First-principles data

According to r²SCAN, chalcopyrite MgGeAs2 has a lattice thermal conductivity along a at 300 K by the Boltzmann equation in r2SCAN of 15.27 W/(m K), a lattice thermal conductivity along b at 300 K by the Boltzmann equation in r2SCAN of 15.27 W/(m K), a lattice thermal conductivity along c at 300 K by the Boltzmann equation in r2SCAN of 17.16 W/(m K), a free path beyond which half of the heat is carried at 300 K by the Boltzmann equation in r2SCAN of 169.4 nm, a mean lattice thermal conductivity with one isotope of each element at 300 K by the Boltzmann equation in r2SCAN of 16.26 W/(m K) and a share of the heat-carrying phonons' scattering that is by four-phonon collisions at 300 K by the Boltzmann equation in r2SCAN of 9.4 %. According to r²SCAN, Ba3Sn2 (P4_32_12, No. 96) has a lattice thermal conductivity along a at 300 K by the Boltzmann equation in r2SCAN of 0.72 W/(m K), a lattice thermal conductivity along b at 300 K by the Boltzmann equation in r2SCAN of 0.72 W/(m K), a lattice thermal conductivity along c at 300 K by the Boltzmann equation in r2SCAN of 0.70 W/(m K), a free path beyond which half of the heat is carried at 300 K by the Boltzmann equation in r2SCAN of 17.9 nm, a mean lattice thermal conductivity with one isotope of each element at 300 K by the Boltzmann equation in r2SCAN of 0.72 W/(m K) and a share of the heat-carrying phonons' scattering that is by four-phonon collisions at 300 K by the Boltzmann equation in r2SCAN of 7.0 %. According to r²SCAN+rVV10, wurtzite GaP (P63mc) has a lattice thermal conductivity along a at 300 K by the Boltzmann equation in r2SCAN of 114.10 W/(m K), a lattice thermal conductivity along b at 300 K by the Boltzmann equation in r2SCAN of 114.10 W/(m K), a lattice thermal conductivity along c at 300 K by the Boltzmann equation in r2SCAN of 107.93 W/(m K), a free path beyond which half of the heat is carried at 300 K by the Boltzmann equation in r2SCAN of 1056.2 nm, a mean lattice thermal conductivity with one isotope of each element at 300 K by the Boltzmann equation in r2SCAN of 123.82 W/(m K) and a share of the heat-carrying phonons' scattering that is by four-phonon collisions at 300 K by the Boltzmann equation in r2SCAN of 20.6 %. In experiments on GaP (F-43m), the thermal conductivity is 110 W/(m K) (300 K) and the thermal conductivity is 0.77 W/(cm K) (300 K, n-type). At the r²SCAN level, MgTeO4 (P2/c, No. 13) shows a lattice thermal conductivity along a at 300 K by the Boltzmann equation in r2SCAN of 11.56 W/(m K), a lattice thermal conductivity along b at 300 K by the Boltzmann equation in r2SCAN of 10.30 W/(m K), a lattice thermal conductivity along c at 300 K by the Boltzmann equation in r2SCAN of 15.69 W/(m K), a free path beyond which half of the heat is carried at 300 K by the Boltzmann equation in r2SCAN of 58.6 nm, a mean lattice thermal conductivity with one isotope of each element at 300 K by the Boltzmann equation in r2SCAN of 12.90 W/(m K) and a share of the heat-carrying phonons' scattering that is by four-phonon collisions at 300 K by the Boltzmann equation in r2SCAN of 2.9 %.